DFT results

trigonal La1 O3 Y1 (space group P3m1), (10-10) in-plane biaxial strain of -1% by PBEsol -> volume 15 Å³/atom
Pb1 Se1, two-dimensional structure by HSE06@PBE -> electron affinity 3.0 eV
cubic ordered InSb0.25P0.75 (space group P-43m), (001) in-plane biaxial strain of +4.5% by r2SCAN -> volume 29 Å³/atom
monoclinic ordered In0.2Ga0.4Al0.4As (space group Cm), (001) in-plane biaxial strain of +1% by r2SCAN -> electron effective mass 0.08 m_e
trigonal ordered CuIn0.5Ga0.5O2 (space group P-3m1), P = 3 GPa by PBE -> electron effective mass 0.44 m_e
hexagonal Na1 O9 Sb3 (space group P6/mmm), (0001) in-plane biaxial strain of +1% by PBE -> energy relative to the unstrained cell 3.025 meV/atom, mean in-plane stress, positive in tension 3.248 GPa
trigonal Al2 N1 P1 (space group P3m1) by PBEsol -> volume 15 Å³/atom
HfZrN2 (space group P-6m2) by optB88-vdW (remark: doubtful) -> mean Fermi velocity 4.702 10⁵ m/s
hexagonal Mo1 S1 Se1 (space group P-6m2), uniaxial strain ε = -1.6% along [1-100] by LDA (remark: without LO-TO splitting) -> highest zone-center phonon 467 cm-1 [experimental value: Mo1 S1 Se1 (Janus 2H-type monolayer, P3m1): highest zone-centre phonon 444 cm⁻¹ (monolayer, 10 K, Raman)]
orthorhombic Pd3 Ti2 (space group Cmcm), under +2.4% shear between [010] and [001] by SevenNet-l3i5 (machine-learned potential) -> energy relative to the unstrained cell -0.043 meV/atom, shear stress -0.043 GPa
trigonal Ca1 Hf1 Mo1 O6 (space group P312) by PBEsol (remark: without LO-TO splitting) -> highest zone-center phonon 744 cm-1
monoclinic As2 O7 W1 (space group P21/c), (010) in-plane biaxial strain of +2.4% by r2SCAN (remark: doubtful) -> hole mass (harmonic mean over directions) 3.024 m_e
tetragonal ordered Ta0.5Nb0.5Ru (space group P4/mmm) by PBE -> density of states within about 0.2 eV of the Fermi level 0.881 states/eV per atom, mean Fermi velocity 3.970 10⁵ m/s, shear modulus (Hill average) 83.66 GPa, Young's modulus (Hill average) 224.4 GPa, elastic constant C11 395.9 GPa, elastic constant C12 141.7 GPa
orthorhombic ordered Ta0.25Nb0.75N (space group Pmm2) by PBE -> electron effective mass 0.48 m_e
tetragonal S2 Sr1 (space group I4/mmm) by rSCAN -> hole mass (harmonic mean over directions) 0.897 m_e
B5NP4 (space group Cm) by GFN1-xTB (tight binding) -> hole mass (harmonic mean over directions) 0.279 m_e, shear modulus (Hill average) 141.9 GPa, Young's modulus (Hill average) 338.3 GPa, Poisson's ratio (Hill average) 0.192, Vickers hardness (empirical estimate) 21.43 GPa